First-principles data

Task: estimate the PBE+U result for Sr4LaV5O15 (space group C2/m).
Answer: unit-cell parameter a 16.51 Å, lattice constant b 5.591 Å, c-axis length 6.791 Å and β angle of the conventional unit cell 105.2 °

Q: What does PBEsol give for Sc3Y2AlN6 (scandium yttrium aluminum nitride) (space group #156) (remark: doubtful: it includes the strain energy of another functional's geometry)?
A: The formation energy is -1.62 eV/atom.

Task: estimate the PBE result for GaAlO3 (gallium aluminum oxide) (space group #221).
Answer: formation energy -1.56 eV/atom

Task: estimate the PBE+D3(BJ) result for HfNCl (space group R-3m) (+1.5% biaxial strain in the (0001) plane, other dimensions held).
Answer: static εr 11.0

Q: What does HSE03 give for SnSiO4 (space group #3) (biaxial ε∥ = -2%, (001) plane)?
A: The theoretical lowest direct bandgap is 4.229 eV.

As measured, unstrained YLiCs2Cl6 (Fm-3m) has a volume of 28.82 Å³/atom (diffraction).
Task: estimate the PBE result for elpasolite YLiCs2Cl6 (biaxial ε∥ = +1%, (110) plane).
Answer: volume 30.3 Å³/atom

Task: estimate the PET-OMat-S (machine-learned potential) result for intermetallic LuTbFe4 (space group #216).
Answer: aggregate compressional wave velocity VP 3.659 km s⁻¹, vt (polycrystal) 2.105 km s⁻¹ and Debye temperature from elastic wave velocities 278.5 K

Q: What does WC give for Ba2FeTaO6 (space group P4/mmm) (remark: not the ground state)?
A: The magnetization M is 0.42 μB/atom.